Computed values

compound  space group  lab value  functional  remark  result
NaB3O5  #14  volume 11.12 Å³/atom (diffraction)  HSEsol  -  volume 11.0 Å^3/atom
Li3N  P6/mmm  volume 11.36 Å³/atom (diffraction)  rev-vdW-DF2  -  volume 11.0 Å^3/atom
tetragonal LaOCl  P4/nmm  a = 4.119, c = 6.883 Å (298 K)  r²SCANh  -  unit cell dimension a 4.115 Å; c lattice constant 6.937 Å
Pb4Ga4GeS12  #114  band gap 2.35 eV (tetragonal, approximate)  HSE06, corrected for spin-orbit coupling  -  theoretical electronic band gap 2.92 eV
Ca3Cr2Si3O12  Ia-3d  -  r²SCAN+D3  in its own antiferromagnetic order  net magnetic moment μ 0.00 μB per atom
SiS2-type BeCl2  -  formation enthalpy -490.8 kJ/mol (orthorhombic, 298 K)  optB88-vdW  -  ΔH_f -1.67 eV/atom
body-centered tetragonal In  -  C11 44.5 GPa (single crystal, 293 K), C12 39.5 GPa (single crystal, 293 K), C13 41.2 GPa (tetragonal, single crystal), C33 44.4 GPa (single crystal, 293 K), C44 6.51 GPa (tetragonal, single crystal), C66 12.07 GPa (tetragonal, single crystal, 300 K, adiabatic)  revPBE+D3  in the listed cell's axes, as a mean over any domains of the calculated Fm-3m structure; from a calculation that gave no moduli  C11 52.5 GPa; C12 32.9 GPa; C13 43.5 GPa; C33 41.9 GPa; C44 9.8 GPa; C66 -0.8 GPa
β-UO3  P21  -  r²SCAN+rVV10  it relaxed far from the starting structure  unit cell dimension a 4.058 Å; b-axis length 14.180 Å; c lattice constant 10.048 Å; unit-cell angle β 99.46 degrees
zinc-blende GaAs  F-43m  C44 59.6 GPa (cubic, 298 K)  SCAN  -  C33 117 GPa; C44 59.4 GPa; C66 59.4 GPa
B1 NaI  -  refractive index 1.85 (298 K, Tl-activated)  r²SCANh  of the electrons alone, at long wavelengths  refractive index (RI) 1.76; Δn 0.000
spinel ZnFe2O4  #227  formation enthalpy -1.734 eV/atom (cubic)  r²SCAN+rVV10  -  ΔH_f -1.68 eV/atom
Na3VB6O13  #19  -  HSE06+D3  -  ΔH_f -2.48 eV/atom